DFT results

1. tantalum carbide (P$\bar{6}$2m, #189): r2SCAN out-of-plane (c-axis) ρλ product 12.60 10⁻¹⁶ Ω m²
2. L12 TiPd$_{3}$ (Pm$\bar{3}$m, #221): PBE (remark: doubtful) DOS near E$_{F}$ (about ±0.2 eV) 0.354 states/eV per atom
3. Ba$_{2}$CuO$_{2}$Cl (R$\bar{3}$m, #166), uniaxial strain ε = +1.5% along [0001]: HSE06 computed energy band gap 3.98 eV
4. Ga4As3P (P-43m): PBEsol Vickers hardness predicted by an empirical model 6.876 GPa, polycrystalline longitudinal elastic wave velocity v$_{l}$ 5.150 km s⁻¹, S-wave velocity of the polycrystalline material 3.004 km s⁻¹, Debye characteristic temperature from elastic data 354.1 K
5. Li$_{4}$ZnCd$_{3}$As$_{4}$ (P$\bar{4}$3m, #215): PET-OMAD-S (machine-learned potential) bulk modulus B$_{0}$ 52 GPa
6. monoclinic lanthanum niobate: LDA cell volume per atom 13.2 A^3/atom [lab value: volume 13.95 Å³/atom (diffraction)]
7. NbMoCo$_{6}$ (P$\bar{6}$m2, #187): r2SCAN DOS near E$_{F}$ (about ±0.2 eV) 0.906 states/eV per atom, G$_{VRH}$ 140.7 GPa, VRH Young's modulus 360.9 GPa, C11 471.7 GPa, C12 188.0 GPa, C13 162.0 GPa
8. perovskite potassium magnesium fluoride, under biaxial strain of +1.6% in the (001) plane: PET-OMAD-S (machine-learned potential) mean κ$_{lat}$ (T = 300 K) 4.950 W/(m K), in-plane (⊥ c) lattice thermal conductivity at 300 K 4.731 W/(m K), c-axis κ$_{lat}$ at 300 K 5.387 W/(m K), average lattice thermal conductivity of the isotopically pure crystal at 300 K 4.996 W/(m K) [lab value: unstrained KMgF3 (Pm-3m): thermal conductivity 10 W/(m K) (295 K)]